r²SCAN+D3(BJ)-ATM+SOC run on rhombohedral KZnSH (space group R-3m) finished: atomic volume = 19.2 A^3/atom
PET-OMat-S (machine-learned potential) run on TiMo2Ga9 (space group Fmmm) finished: atomic volume = 15.5 A^3/atom
HSE run on Ta5Mo (space group C2/m) finished: atomic volume = 17.6 A^3/atom
r²SCAN run on monoclinic InGa3N4 (space group Pm) finished: atomic volume = 12.4 A^3/atom
rVV10 run on L12 AlCu3 (space group Pm-3m) finished: atomic volume = 12.7 A^3/atom
PET-MAD-S 1.6 (machine-learned potential) run on rhombohedral InAlBi2 (space group R3m) finished: atomic volume = 35.2 A^3/atom
AM05 run on orthorhombic Mo2IrRh (space group Pmm2) finished: atomic volume = 14.3 A^3/atom
HSE run on orthorhombic NiGe (space group Pnma), +1% uniaxial strain along [001] finished: atomic volume = 13.2 A^3/atom; vs experimental value: unstrained NiGe (Pnma): volume 13.40 Å³/atom (diffraction)
GGA-PBEsol run on Sr3Al2As3P (space group C2) finished: atomic volume = 25.7 A^3/atom
vdW-DF3-opt2 run on tetragonal CaCuGeSi2 (space group I4mm) finished: atomic volume = 17.6 A^3/atom
HSEsol+SOC run on orthorhombic La2GaSi (space group Pmc2_1) finished: atomic volume = 26.1 A^3/atom
r²SCAN run on tetragonal HfZrO4 (space group P-4m2), superlattice period 1 + 1 finished: atomic volume = 11.2 A^3/atom
r²SCAN run on rhombohedral YInH6 (space group R-3m) finished: atomic volume = 9.7 A^3/atom
r²SCAN run on AlSb finished: atomic volume = 29.6 A^3/atom; vs experimental value: volume 28.86 Å³/atom (diffraction)
r²SCAN run on Na5H4F (space group C2/m) finished: atomic volume = 13.4 A^3/atom
MACE-MPA-0 (machine-learned potential) run on HfGeO4 (space group Cmmm) finished: atomic volume = 11.2 A^3/atom; vs experimental value: HfGeO4 (I41/a): volume 10.34 Å³/atom (diffraction)
r²SCAN run on rhombohedral InGa2BP4 (space group R3m) finished: atomic volume = 19.4 A^3/atom
PET-OMat-S (machine-learned potential) run on triclinic Na2BeGeSe3S (space group P1) finished: atomic volume = 24.1 A^3/atom
r²SCAN+rVV10 run on tetragonal CoAlRuCu (space group I4/mmm) finished: atomic volume = 12.4 A^3/atom
MACE-MPA-0 (machine-learned potential) run on SnZn4SSe4 (space group R3m) finished: atomic volume = 25.1 A^3/atom
PET-OMat-S (machine-learned potential) run on tetragonal TiNbSi (space group P4/nmm) finished: atomic volume = 16.7 A^3/atom
PET-OMat-S+D3(BJ) (machine-learned potential) run on trigonal BeCd2Se3 (space group P3m1) finished: atomic volume = 24.4 A^3/atom
r²SCAN+D3(BJ) run on triclinic PdSe2Br6 (space group P-1), pressure: 4 GPa finished: atomic volume = 25.6 A^3/atom
MS-PBEl run on hexagonal BaHfAs2 (space group P6_3/mmc) finished: atomic volume = 26.4 A^3/atom